InAlO₃ [#161], -4.5% [112̄0] uniaxial strain, lateral dimensions fixed by MACE-MPA-0 (machine-learned potential) → lowest optical phonon at the zone centre (negative if imaginary) 145.1 cm⁻¹
1T-titanium(IV) telluride [#164] by rev-vdW-DF2 → volume 26.5 Å³ per atom; vs observed: volume 26.76 Å³/atom (diffraction)
La3Ni13C2 [P6/mmm] by PBE → magnetic moment 0.00 μB per atom
BN [P-6m2] by LDA → volume 8.5 Å³ per atom; vs observed: BN (F-43m): volume 5.91 Å³/atom (diffraction)
ordered W₀.₅Mo₀.₅N [#146], -1.2% (112̄0) biaxial strain by MACE-MPA-0 (machine-learned potential) → volume 9.8 Å³ per atom
ordered Ge₀.₁₂₅Si₀.₈₇₅ [#121], at the lattice parameters of SnSi₇ by PBE → electron effective mass 0.35 electron masses
antiperovskite AgCu₃N by rVV10 (remark: doubtful: it includes the strain energy of another functional's geometry) → formation energy 0.28 eV per atom
Mo3Co [P4/mmm] by r2SCAN → magnetic moment 0.62 μB per atom
GaAlN2 [P3m1] by SevenNet-0 (machine-learned potential) → bulk modulus 187 GPa
ScGaLu₂O₆ [#123], under an applied pressure of 10 GPa by PBE → calculated band gap 2.67 eV
InNaO [P4/mmm] by RPBE → formation energy -0.82 eV per atom
HfTi4N5 [I4/m], +3% uniaxial strain along [001], other dimensions held by PBE → density of states within about 0.2 eV of the Fermi level 0.449 states/eV per atom, energy relative to the unstrained cell 14.12 meV/atom, uniaxial stress, positive in tension 14.57 GPa
rock-salt TiN [Fm-3m] by AM05 → bulk modulus 304 GPa; vs observed: bulk modulus 325 GPa (cubic)
CdPbS₂ [#156], under an applied pressure of 1.5 GPa by GLLB-SC (remark: doubtful) → hole mass (harmonic mean over directions) 0.824 m_e
L10 PdCo, +1% (001) biaxial strain by PBEsol → magnetic moment 1.13 μB per atom; vs observed: unstrained PdCo (alloy, Fm-3m): saturation moment per atom 1.165 μB (magnetic induction)
MnMgSe₂ [#8], at the lattice parameters of MgMnS₂ by PBE+U → largest spin moment on one atom 4.385 μB